DFT results

digallium triselenide (P6₁22), (0001) surface plane, t_film = 9.6 Å by HSE06@PBE => ionization potential 6.3 eV
silver aluminum disulfide (P3m1), (11-20) surface plane, t_film = 15.7 Å by PBE+D3 => ionization potential 5.8 eV
ordered Cd₀.₅Hg₀.₅Te, (11-20) surface slab, parent-cubic {110} orientation, thickness of about 9 Å, with replacement of the outermost tellurium by selenium by PBE => ionization potential 5.3 eV
MgZn2S2Se (P3m1), (11-20) surface, 3.9 Å film by PBEsol => ionization potential 6.1 eV
wurtzite magnesium telluride (P6₃mc), (11-20) surface plane, t_film = 11.4 Å by PBEsol => ionization potential 5.9 eV
Al₅Ga₃Te₄Se₄, neutral Se vacancy defect (site 2 of 3) in a sheet, 32 atoms per supercell by PBEsol (remark: doubtful) => ionization potential 5.1 eV
sodium thiophosphate, (001) surface slab, approximately 14 Å thick, indexed in the unit cell of the ordered structure by r2SCAN => ionization potential 6.0 eV
CrPSe4 (C2/m), sheet, 1 layer by rev-vdW-DF2 => ionization potential 5.4 eV
2H-aluminium phosphide, (10-10) surface plane, t_film = 13.4 Å by HSE06@PBE => ionization potential 6.2 eV
CuPt-ordered Ga2AsSb (R3m), (11-20) surface, 6.3 Å film by r2SCAN => ionization potential 4.9 eV
rock-salt AgCl (Fm-3m), (001) surface, 16.9 Å film by HSE06@PBE => ionization potential 6.7 eV; vs measured: AgCl (Fm-3m): ionisation energy 6 eV (photoemission threshold)
low quartz (silicon dioxide), (0001) surface plane, t_film = 5.5 Å by PBE => ionization potential 8.2 eV; vs measured: SiO2 (amorphous): ionisation energy 9.4 eV
SnGeBi₄Te₈ (C2/m), freestanding sheet, 1L by vdW-DF-C09 => ionization potential 5.1 eV
orthorhombic tin(II) selenide (Pnma), freestanding sheet, 1L by HSE06@PBE => ionization potential 4.5 eV; vs measured: SnSe (orthorhombic (GeS-type, Pnma)): ionisation energy 4.92 eV ((100) face, XPS secondary cut-off)
SiHfO4 (P4/nbm), (100) surface, 7.5 Å film by revPBE => ionization potential 7.3 eV
AlGaMgO4 (R3m), (11-20) surface, 4.7 Å film by PBEsol => ionization potential 6.5 eV
ordered AlSe₀.₅S₀.₅ (R3m), freestanding sheet, 3 layers thick by PBEsol+D3 => ionization potential 5.6 eV
aluminium oxide (R-3), (11-20) surface plane, t_film = 4.8 Å by PBE+D3(BJ) => ionization potential 6.9 eV
zinc-blende silicon carbide, (110) surface plane, H-terminated 13.9 Å slab by LDA => ionization potential 5.2 eV
MgZnBr4, sheet by PBEsol+D3(BJ) => ionization potential 7.2 eV
GeSi₂N₄ (P2₁/m), (010) surface plane, t_film = 7.5 Å by PBE => ionization potential 5.8 eV
ScSbSeTe₂, freestanding sheet by PBEsol (remark: doubtful) => ionization potential 4.3 eV
4H-zinc(II) selenide, (10-10) surface plane, t_film = 6.9 Å by PBEsol => ionization potential 5.6 eV; vs measured: ZnSe (F-43m): ionisation energy 6.76 eV
hexagonal germanium oxide, (0001) surface plane, t_film = 7.6 Å by LDA => ionization potential 8.7 eV